First-principles data

Task: estimate the r2SCAN result for Zr3CuSi3As3 [P4/nmm].
Answer: calculated electronic band gap 0.0 eV

Task: estimate the r2SCAN result for Ge1 H1 Y1 [Cmcm] (spin-orbit: if heavy).
Answer: ρ_ph(300 K) along the best-conducting direction (r2SCAN, SOC-corrected where applicable) 18.80 μΩ cm, r2SCAN electrical resistivity anisotropy ratio (max/min, including any SOC correction) 2.07, r2SCAN Ziman electron-phonon resistivity at 77 K, SOC-corrected where applicable 4.24 μΩ cm, (1/ρ)(dρ/dT) of the phonon-limited resistivity at 300 K in r2SCAN with any SOC correction 0.407 % per K, τ_Drude(300 K) 14.2 fs and intraband plasma energy at the r2SCAN level 3.47 eV

Q: What does r2SCAN give for a (11-21)-oriented surface of Mn3N (manganese nitride) [P6_322]?
A: The electron work function is 4.1 eV.

Task: estimate the r²SCAN+U result for mcconnellite (CuCrO2).
Answer: calculated electronic band gap 2.4 eV
In experiments on it, the band gap is 3.2 eV.

Task: estimate the HSEsol result for Sb2 Se4 Sr1 Te6 [C222_1].
Answer: volume per atom 33 Å^3/atom

Task: estimate the r²SCAN, from the Fermi surface result for DyFeB4 [Cmmm].
Answer: ⟨ω_p⟩ 2.86 eV

Task: estimate the r2SCAN result for CaV4O11 (calcium vanadium oxide) [Cmcm].
Answer: E_f -2.6 eV per atom

Q: What does HSEsol, of the electrons alone, at long wavelengths give for Ga5Al3As8 [P-4]?
A: The optical anisotropy Δn is 0.005 and the optical index n is 3.117.

Q: What does r²SCAN+U give for t-LaVO4?
A: The κ_L along a at 600 K (BTE, r2SCAN+U) is 3.57 W/(m·K), the b-axis κ_L at 600 K from the phonon BTE with r2SCAN+U is 3.57 W/(m·K), the c-axis lattice thermal conductivity at 600 K from the Boltzmann transport equation with r2SCAN+U is 5.02 W/(m·K), the lattice thermal conductivity along the most conductive direction at 600 K (BTE, r2SCAN+U) is 5.02 W/(m·K), the MFP above which phonons contribute half of κ_L at 600 K from the Boltzmann transport equation with r²SCAN+U is 17.6 nm and the average κ_L at 600 K without isotope scattering (r2SCAN+U, phonon BTE) is 4.05 W/(m·K).

Q: What does r²SCAN+rVV10 give for Cu6Mn13Ga5Te24 (copper manganese gallium telluride) [C222]?
A: The net magnetic moment μ is 0.1 Bohr magnetons per atom.

Task: estimate the r²SCAN+rVV10 result for As1 Br1 Cd2 [P2/m].
Answer: net magnetic moment μ 0.0 Bohr magnetons per atom

Task: estimate the r²SCAN+rVV10 result for chalcopyrite BeSiAs2 [I-42d] (temperature: 300).
Answer: κ_L along the highest-κ direction at 300 K (r2SCAN, BTE) 129.42 W/(m·K), average LTC at 300 K excluding isotope scattering, from r2SCAN Boltzmann transport calculations 128.73 W/(m·K), Γ_4ph/Γ_total of heat-carrying phonons at 300 K (r2SCAN, BTE) 14.0 %, phonon mean-free-path at a normalised accumulated thermal conductivity of 0.5 at 300 K (Peierls–Boltzmann equation, r²SCAN) 399.3 nm, κ_ph,a (300 K, r2SCAN BTE) 126.58 W/(m·K) and lattice contribution to the thermal conductivity along b at 300 K (Boltzmann transport, r2SCAN meta-GGA) 126.58 W/(m·K)

Q: What does r2SCAN give for DyMg2Zn intermetallic [F-43m]?
A: The modulus of rigidity (G) is 33 GPa and the elastic modulus (E) is 83 GPa.

Task: estimate the HSE06 result for O6 S1 Si3 [Cm].
Answer: calculated electronic band gap 1.8 eV

Q: What does r²SCAN+U give for BaNi4O8 (barium nickel oxide) [R-3m]?
A: The bulk modulus is 98 GPa.

Q: What does phonons at Γ and the response to a field (r²SCAN) give for CsRh5S8 (cesium rhodium sulfide) [C2/m] (temperature: 600, bands: hse06, carriers: holes, doping: 19)?
A: The static permittivity entered in the AMSET transport calculation is 19.2 and the polar phonon effective energy ħω_eff is 15 meV.

Task: estimate the r2SCAN result for Be3 Ge1 S5 [C222_1].
Answer: crystal density 2.86 g cm⁻³, E_compound − E_competing phases 35 meV per atom and energy of cohesion 4.25 eV per atom

Task: estimate the r2SCAN result for a (114)-oriented surface of Y2Au6In intermetallic [I4/mmm].
Answer: electron work function 4.0 eV

Task: estimate the PBEsol result for Ti3BeB5 [R32].
Answer: electron-phonon resistivity at 300 K along the direction of highest conductivity 6.22 μΩ cm, ρ_max/ρ_min over crystal directions 1.16, phonon-limited electrical resistivity at 77 K from the Ziman formula 0.19 μΩ cm, phonon-limited (1/ρ)(dρ/dT) at T = 300 K 0.538 % per K, τ_Drude(300 K) 29.9 fs and plasma frequency (PBEsol) 5.01 eV

Q: What does r²SCAN+U give for CuPtO2 [Pmmm]?
A: The crystal density is 10.10 g cm⁻³, the E_compound − E_competing phases is 75 meV per atom and the DOS(E_F) is 0.31 per eV per atom.

Task: estimate the r2SCAN result for a (001)-oriented surface of ordered Cd0.5Zn0.5Sb2 [P4_1].
Answer: surface energy σ 0.3 J/m2

Q: What does HSE06 give for Be1 Br2 I4 K2 Sr1 [Cmc2_1]?
A: The calculated lowest direct bandgap is 5.07 eV and the calculated energy gap including spin-orbit interaction is 4.82 eV.

Q: What does r2SCAN give for cubic perovskite BaRuO3 [Pm-3m]?
A: The net magnetic moment μ is 0.4 Bohr magnetons per atom.
In experiments on it, the saturation moment per atom is 0.16 μB (3C cubic perovskite).

Task: estimate the r²SCAN+D4 result for Si1 Te1 Zr1 [P4/nmm].
Answer: modulus of rigidity (G) 41 GPa and elastic modulus (E) 95 GPa